DFT results

Crystal  Symmetry  Case  Method  Remark  Result  experiment
Ni2Np  R-3m, rhombohedral  +1.5% [0001] uniaxial strain  DFT-r2SCAN  -  mean atomic volume 14.7 Å³ per atom  unstrained Ni2Np (Fd-3m): volume = 14.90 Å³/atom (diffraction)
Ti3Ni4Ge2Si2  Immm  +2% biaxial strain in the (001) plane  SevenNet-0 (machine-learned potential)  -  mean atomic volume 13.6 Å³ per atom  -
Sn2In4Ag2Au3Cu  Pmm2, orthorhombic  -  DFT-PBEsol  doubtful: the k-mesh, or the interpolation on it, may be too coarse  N(E) within ~0.4 eV of E_F 0.399 states/eV per atom; ΔE relative to the Fmm2 configuration 3.572 meV/atom  -
Al2Ga2Li4Se3S5  P1, triclinic  -  PET-MAD-S 1.6+D3(BJ) (machine-learned potential)  -  bulk elastic modulus 46 GPa  -
Y2Si2O7  Fd-3m  -  MACE-MPA-0 (machine-learned potential)  -  formation energy -3.22 eV/atom  -
hexagonal GaInO3  P63/mmc, hexagonal  -  GW (G0W0@r²SCAN)  -  calculated band gap 3.37 eV  GaInO3 (β-Ga2O3 type, C2/m): band gap = 3.3 eV (approximate)
WVKO6  Ima2, orthorhombic  -  DFT-r2SCAN  -  calculated band gap on the k-point mesh, which may exceed the true gap (0 if below 0.1 eV) 2.17 eV  -
Ni3Ir2CoGeSi5  Pmm2, orthorhombic  -  MACE-MPA-0 (machine-learned potential)  -  mean atomic volume 12.5 Å³ per atom  -
MoRb2OCl5  I4mm, tetragonal  -  DFT-HSE06  -  calculated band gap 2.66 eV  -
ordered HgS0.5Se0.5  R3m, rhombohedral  ordered, space group R3m, 38% unlike pairs  Stillinger-Weber (force field)  -  total energy with respect to the R3m configuration with 25% unlike-atom pairs 0.001 meV/atom  -
Zn4MnSe4Te  I-4  -  DFT-r2SCAN  -  net magnetization 0.50 μB/atom  -
SnZnAsP  I212121, orthorhombic  +3.6% [100] uniaxial strain  PBEsol+U  -  calculated band gap 0.37 eV  -
Rh4Sb4SeS3  R3, rhombohedral  +3% (0001) biaxial strain  DFT-PBEsol  -  orientationally averaged effective hole mass (harmonic average) 0.380 m_0; ΔE vs. the undeformed cell 23.42 meV/atom; ⟨σ_∥⟩ (tension positive) 6.561 GPa  -
VKCs2Br6  Fm-3m, cubic  -  MS2  -  net magnetization 0.20 μB/atom  -
AgCaAs  P63mc, hexagonal  -  DFT-HSE06  doubtful: it includes the strain energy of another functional's geometry  formation energy -0.83 eV/atom  -
CaRh3Ge2  P6/mmm  -  DFT (LDA)  doubtful  N(E) within ~0.2 eV of E_F 0.314 states/eV per atom  -
Co4WNb5  P4/mmm, tetragonal  -  PET-OMat-S (machine-learned potential)  doubtful: it relaxed to a cell whose proportions differ from the given one's by over 8%  stiffness matrix element C44 55.68 GPa; VRH Poisson's ratio 0.366  -
α-carbon tetrafluoride  -  at a pressure of 2 GPa  DFT (LDA)  -  average electron effective mass 1.74 m_0  -
AuCo4Ta  F-43m, cubic  spin-unpolarized  WC  -  calculated band gap 0.00 eV  -
Pt3NbS3Se5  P3m1, trigonal  +2.25% strain along the [0001] axis, no transverse cell relaxation  HSE06+D3(BJ)  -  N(E) within ~0.4 eV of E_F 0.232 states/eV per atom  -
Sn4CuPd2  R-3m, rhombohedral  -  DFT-PBEsol  -  formation energy -0.35 eV/atom  -
magnesium metasilicate orthopyroxene  -  +4.5% shear, axes [010] and [001]  DFT-PBEsol  -  average nearest-neighbor distance 1.697 Å; minimum distance from Si to its nearest neighbors 1.593 Å; maximum distance from Si to its first-shell neighbors 1.692 Å  -
Cu2Ni3Co  P3m1, trigonal  +1.2% [11-20] uniaxial strain  DFT-r2SCAN  -  N(E) within ~0.2 eV of E_F 0.858 states/eV per atom; near-E_F spin polarization -64.51 %; maximum local spin moment 1.923 μ_B  -
fluorite-type Sn2Pt  -  -  DFT-r2SCAN  -  N(E) within ~0.2 eV of E_F 0.317 states/eV per atom; Fermi-surface average of v_F 9.340 10⁵ m/s  -